[r²SCAN+D3] rhombohedral B4C: bulk elastic modulus = 236 GPa; vs experiment: bulk modulus 234.9 GPa (ceramic, 298 K, ultrasonic)
[BEEF-vdW] BaMn2P2 (space group #139) (remark: in its own antiferromagnetic order): net spin moment = 0.00 μB per atom
[MS2] olivine-type Mg2GeSe4: lattice parameter along the a axis = 13.461 Å, b lattice parameter = 7.825 Å, c = 6.318 Å
[r²SCAN+D3] jadarite NaLiHSiB3O8: atomic volume = 9.7 Å3/atom; vs experiment: volume 9.90 Å³/atom (298 K, diffraction)